Computed values

According to PBE+U, trigonal lithium zinc manganese fluoride (LiZnMnF<sub>6</sub>) (P321, no. 150) has a magnetic moment per atom of 0.44 Bohr magnetons per atom.
At the DFT-PBE level, rhombohedral barium lanthanum tin oxide (BaLaSn<sub>2</sub>O<sub>6</sub>) (R32, no. 155) shows a V/N of 15.1 A^3/atom.
At the DFT-PBEsol level, trigonal cadmium mercury sulfide (Cd<sub>3</sub>Hg<sub>5</sub>S<sub>8</sub>) (P3m1, no. 156) shows a formation energy from the elements of -0.34 eV per atom.
According to DFT-PBE, rhombohedral HfSi<sub>4</sub>C<sub>5</sub> (R3m, no. 160) has a mass density of 5.048 g/cc, a mean NN distance of 1.925 Å, a cell length a of 3.172 Å, a lattice parameter c of 39.75 Å and a ⟨d<sub>NN</sub>⟩ (Hf site, 4-fold coordination) of 2.116 Å.
At the DFT-PBE level, wurtzite indium(III) phosphide (P6<sub>3</sub>mc, no. 186) shows a softest optical mode frequency at q = 0 (negative if unstable) of 52.11 cm-1.
At the PBE+D3(BJ) level, trigonal SnTaS<sub>3</sub>Te (P3m1, no. 156) shows a calculated energy band gap of 0.00 eV.
At the DFT-PBEsol level, rhombohedral GeSb<sub>2</sub>Te<sub>4</sub> (GST124) (R-3m, no. 166) (+1% biaxial strain in the (10-10) plane) shows a cell length a of 4.220 Å, a lattice parameter c of 39.21 Å, a mass density of 6.738 g/cc, a mean NN distance of 2.970 Å, a smallest first-neighbour distance of antimony of 2.994 Å and a longest Sb bond length in the first coordination shell of 3.171 Å. Experimentally, unstrained GeSb2Te4 (21-layer polytype, R-3m) has a = 4.252, c = 41.13 Å (powder, X-ray diffraction). Experimentally, unstrained GeSb2Te4 (stable, layered, R-3m) has a density of 6.467 g/cm³ (calculated from lattice parameters).
According to DFT-PBEsol, monoclinic Hg<sub>3</sub>MgS<sub>2</sub>Se<sub>2</sub> (Cm, no. 8) has a formation energy from the elements of -0.44 eV per atom.
According to DFT-r2SCAN, InCuS (Cmme) has a DOS near E<sub>F</sub> (about ±0.4 eV) of 0.198 states/eV per atom.
At the PBE+D3(BJ) level, trigonal W<sub>2</sub>S<sub>3</sub>Se (P-3m1, no. 164) shows a calculated energy band gap of 0.57 eV.
At the DFT-r2SCAN level, monoclinic HfZrO<sub>4</sub> (HZO) (Pc, no. 7) (+1% biaxial strain in the (100) plane) shows a hole effective mass (harmonic mean over directions) of 2.916 m0.
At the MACE-MPA-0 (machine-learned potential) level, hexagonal Ge<sub>5</sub>Si (P-62m, no. 189) shows a V/N of 23.0 A^3/atom.
At the HSE06@PBE level, orthorhombic zinc palladium oxide (ZnPdO<sub>2</sub>) (Pmna, no. 53) (+2% biaxial strain in the (010) plane) shows a calculated direct band gap of 2.774 eV.
At the DFT-PBEsol level, monoclinic AlIn<sub>6</sub>As<sub>5</sub>Sb<sub>2</sub> (Cm, no. 8) (-0.5% uniaxial strain along [010]) shows a V/N of 29.0 A^3/atom.
According to MACE-MPA-0 (machine-learned potential), CaF2-type Ga<sub>2</sub>Pt has a Hill shear modulus of 16.64 GPa, a Hill-averaged Young's modulus of 47.01 GPa, an elastic constant C<sub>11</sub> of 104.2 GPa, an elastic constant C<sub>12</sub> of 82.25 GPa and an elastic constant C<sub>44</sub> of 22.02 GPa.
At the PBE+D3 level, rhombohedral CdSnO<sub>3</sub> (cadmium metastannate) (R32, no. 155) shows an elastic constant C<sub>33</sub> of 189.8 GPa, an elastic constant C<sub>44</sub> of 48.95 GPa, a Poisson's ratio from the Hill-averaged bulk and shear moduli of 0.341, a longitudinal sound velocity v<sub>l</sub> (polycrystalline) of 5.469 km s⁻¹, a transverse elastic wave velocity in the polycrystal of 2.684 km s⁻¹ and a Debye temperature (elastic) of 377.1 K. Measurements on CdSnO3 (perovskite structure, Pnma) find a longitudinal speed of sound of 6.33 km/s (polycrystal) and a transverse speed of sound of 3.38 km/s (polycrystal).
According to rev-vdW-DF2, h-boron nitride (+1.5% biaxial strain in the (0001) plane) (remark: doubtful) has a hole effective mass (harmonic mean over directions) of 1.181 m0.
According to PET-OMAD-S (machine-learned potential), cubic Rb (rubidium) (Im-3m, no. 229) has a V/N of 84.4 A^3/atom. In experiments on Rb (Im-3m), the volume is 88.56 Å³/atom (90 K, diffraction).
At the DFT-r2SCAN level, tetragonal Sr<sub>2</sub>MgWO<sub>6</sub> (strontium magnesium tungstate) (P4/mcc, no. 124) shows a configurational energy (I4/m ordering taken as zero) of 107.4 meV atom⁻¹.
At the PBE+D3(BJ) level, ZrReS4 (P-6m2) shows a DOS near E<sub>F</sub> (about ±0.2 eV) of 0.593 states/eV per atom.
At the DFT-PBEsol level, cubic tin silicide (SnSi<sub>7</sub>) (P-43m, no. 215) (+0.5% uniaxial strain along [110]) (remark: without LO-TO splitting) shows a highest Γ-point phonon frequency of 473 cm-1.
At the SevenNet-l3i5 (machine-learned potential) level, rhombohedral scandium indium oxide (ScInO<sub>3</sub>) (R3c, no. 161) shows a Hill shear modulus of 64.54 GPa, a Hill-averaged Young's modulus of 170.7 GPa, an elastic constant C<sub>11</sub> of 265.9 GPa, an elastic constant C<sub>12</sub> of 137.2 GPa, an elastic constant C<sub>13</sub> of 110.3 GPa and an elastic constant C<sub>33</sub> of 211.1 GPa.
At the PBEsol+D3(BJ) level, AgCd2GaS4 (Pmn21) shows a calculated energy band gap of 0.99 eV. When AgCd2GaS4 (Pmn21) is measured, the optical gap is 2.15 eV (orthorhombic, 300 K).
According to rev-vdW-DF2, rhombohedral GaBNSb (R3m, no. 160) has a V/N of 14.3 A^3/atom.